Computed values

## B2 PdAl (Pm-3m)
MACE-MPA-0 (machine-learned potential) results
G_H: 41.14 GPa
E_Hill: 113.1 GPa
c11: 170.8 GPa
c12: 139.5 GPa
c44: 76.78 GPa
Voigt-Reuss-Hill Poisson ratio ν_VRH: 0.374

## Pd5PtFe6 (P4/mmm)
MACE-MPA-0 (machine-learned potential) results
G_H: 75.54 GPa
E_Hill: 197.8 GPa
c11: 307.4 GPa
c12: 78.33 GPa
c13: 138.5 GPa
c33: 232.2 GPa

## Ga3Fe3N4Cl4 (Imm2)
MACE-MPA-0 (machine-learned potential) results
G_H: 21.37 GPa
E_Hill: 58.91 GPa
Voigt-Reuss-Hill Poisson ratio ν_VRH: 0.379
longitudinal wave velocity of the polycrystalline aggregate: 4.933 km/s
polycrystalline shear wave velocity: 2.180 km/s
Debye temperature Θ_D from the average sound velocity: 296.0 K

## SnGe7Si4 (Cm)
MACE-MPA-0 (machine-learned potential) results
G_H: 39.91 GPa
E_Hill: 101.3 GPa

## HfNbTi2Si4 (Pmmm)
PET-OMAD-S (machine-learned potential) results
G_H: 36.28 GPa
E_Hill: 100.1 GPa

## AlInO3 (R3c)
MACE-MPA-0+D3(BJ) (machine-learned potential) results
G_H: 95.71 GPa
E_Hill: 242.5 GPa
c11: 360.5 GPa
c12: 156.6 GPa
c13: 90.44 GPa
c33: 228.7 GPa

## SiSe2 (I-42d)
DFT-PBE results
G_H: 14.29 GPa
E_Hill: 34.38 GPa
c11: 38.65 GPa
c12: -1.62 GPa
c13: 17.76 GPa

## Al2YLaO6 (P4/mmm)
MACE-MPA-0 (machine-learned potential) results
G_H: 123.3 GPa
E_Hill: 305.2 GPa
c11: 333.6 GPa
c12: 126.9 GPa
c13: 122.1 GPa
c33: 338.5 GPa

## Hg6SSe5 (R3), on the lattice of Cd6SSe5
DFT (r2SCAN) results
G_H: 12.18 GPa
E_Hill: 33.99 GPa
c11: 70.79 GPa
c12: 48.81 GPa
c13: 41.32 GPa
c33: 84.55 GPa

## GaAl2BNSb3 (Amm2)
SevenNet-0 (machine-learned potential) results
G_H: 16.17 GPa
E_Hill: 44.11 GPa

## Ge7C5 (R3)
PET-OMat-S (machine-learned potential) results
G_H: 98.83 GPa
E_Hill: 233.3 GPa
c11: 276.6 GPa
c12: 63.33 GPa
c13: 19.46 GPa
c33: 336.5 GPa

## Al4MnHgSe8 (F-43m)
PET-OMat-S (machine-learned potential) results
remark: not the ground state
G_H: 26.61 GPa
E_Hill: 70.05 GPa
c11: 81.64 GPa
c12: 54.45 GPa
c44: 41.61 GPa
Voigt-Reuss-Hill Poisson ratio ν_VRH: 0.316

## SnHfS4 (P-3m1), on the lattice of HfSnSe4
PBE+D3(BJ) results
G_H: 15.92 GPa
E_Hill: 35.91 GPa
c11: 98.92 GPa
c12: 14.99 GPa
c13: -1.20 GPa

## trigonal Te (P3121)
PBE+SOC results
G_H: 13.85 GPa
E_Hill: 33.72 GPa
c11: 27.37 GPa
c12: 6.65 GPa
c13: 18.99 GPa
c33: 61.23 GPa
expt.: shear modulus = 16.7 GPa (A8), Young's modulus = 41.16 GPa (hexagonal), C11 = 32.7 GPa (single crystal, 295 K, sound velocity), C12 = 8.45 GPa (single crystal), C13 = 24.5 GPa (single crystal), C33 = 72.2 GPa (trigonal, single crystal)

## KAg2Cl3 (Immm)
DFT (r2SCAN) results
G_H: 8.41 GPa
E_Hill: 23.30 GPa
Voigt-Reuss-Hill Poisson ratio ν_VRH: 0.386
longitudinal wave velocity of the polycrystalline aggregate: 3.301 km/s
polycrystalline shear wave velocity: 1.423 km/s

## wurtzite MgTe (P63mc)
DFT-PBE results
G_H: 12.07 GPa
E_Hill: 32.37 GPa
c11: 51.30 GPa
c12: 27.68 GPa
c13: 23.13 GPa

## HgZnS2 (P4/mmm)
PET-OMAD-S (machine-learned potential) results
G_H: 32.81 GPa
E_Hill: 87.13 GPa
c11: 128.0 GPa
c12: 63.26 GPa
c13: 60.76 GPa
c33: 132.6 GPa

## Al8Cu2Ni5Rh (Cmmm)
PET-OMat-S (machine-learned potential) results
G_H: 65.37 GPa
E_Hill: 171.4 GPa
Voigt-Reuss-Hill Poisson ratio ν_VRH: 0.311
longitudinal wave velocity of the polycrystalline aggregate: 6.234 km/s
polycrystalline shear wave velocity: 3.265 km/s
Debye temperature Θ_D from the average sound velocity: 468.4 K

## Al2GaP3 (P3m1)
DFT-PBEsol results
G_H: 48.03 GPa
E_Hill: 121.5 GPa
c11: 159.7 GPa
c12: 54.53 GPa
c13: 44.93 GPa

## TiTaNbN3 (P3m1)
PET-OMat-S (machine-learned potential) results
G_H: 105.5 GPa
E_Hill: 281.4 GPa
c11: 415.7 GPa
c12: 170.0 GPa
c13: 247.6 GPa
c33: 381.5 GPa

## bcc V
MACE-MPA-0 (machine-learned potential) results
G_H: 20.26 GPa
E_Hill: 58.63 GPa
c11: 270.4 GPa
c12: 142.3 GPa
c44: 6.91 GPa
Voigt-Reuss-Hill Poisson ratio ν_VRH: 0.447
expt.: shear modulus = 46.6 GPa (bcc), Young's modulus = 128 GPa (bcc), C11 = 228 GPa (single crystal, 298 K, adiabatic), C12 = 119 GPa (bcc), C44 = 42.6 GPa (cubic, single crystal, 293 K), Poisson's ratio = 0.36 (293 K)

## LiGe3P3 (Pmc21)
SevenNet-l3i5 (machine-learned potential) results
G_H: 17.34 GPa
E_Hill: 43.78 GPa
Voigt-Reuss-Hill Poisson ratio ν_VRH: 0.263
longitudinal wave velocity of the polycrystalline aggregate: 3.858 km/s
polycrystalline shear wave velocity: 2.189 km/s
Debye temperature Θ_D from the average sound velocity: 263.3 K

## NbW2MoC4 (Pmm2)
MACE-MPA-0 (machine-learned potential) results
G_H: 172.8 GPa
E_Hill: 454.4 GPa
Voigt-Reuss-Hill Poisson ratio ν_VRH: 0.315
longitudinal wave velocity of the polycrystalline aggregate: 7.356 km/s
polycrystalline shear wave velocity: 3.825 km/s
Debye temperature Θ_D from the average sound velocity: 579.7 K

## TaLaSr2O6 (R-3)
DFT-PBEsol results
G_H: 44.86 GPa
E_Hill: 120.6 GPa
c11: 236.6 GPa
c12: 116.7 GPa
c13: 73.12 GPa